Within DFT (r2SCAN), CNb2Si in R-3m (at 15 gigapascals) is found to have a volume of 13.3 A^3/atom. Within GFN1-xTB (tight binding), GeSi11 in Cm (under biaxial strain of +3.6% in the (001) plane, other dimensions fixed) is found to have a CBM effective mass of 0.39 m_0. Within DFT (PBEsol), AlCu2O4Sc in C2/m (with the lattice vectors of Cu2InAlO4) is found to have a calculated minimum vertical band gap of 1.926 eV. Within DFT (PBE), Hg4SSeTe2 in P3m1 is found to have a calculated electronic band gap of 0.00 eV. GdO6SbSr2 in Fm-3m was studied in PBE+U, where its net magnetic moment μ equals 0.70 Bohr magnetons per atom. Mg3ZnO4 in Pm-3m was studied in PET-MAD-S 1.6+D3(BJ) (machine-learned potential), where its energy relative to the R-3m phase equals -2.58 meV atom⁻¹. MnCoB in Fmmm was studied in DFT (LDA) (remark: doubtful: it includes the strain energy of another functional's geometry), where its formation energy per atom equals -0.38 eV/atom. Within PET-OMat-S (machine-learned potential), sodium monophosphide in P4/mmm is found to have a volume of 17.5 A^3/atom. When NaP (P212121) is measured, the volume is 21.60 Å³/atom (diffraction).